Computed values

Compound	Space group	Theory	Volume [Å³/atom]	experimental value
orthorhombic Nb₂O₅	Pmmn	AM05	14.0	Nb2O5 (C2/c): volume 11.91 Å³/atom (diffraction)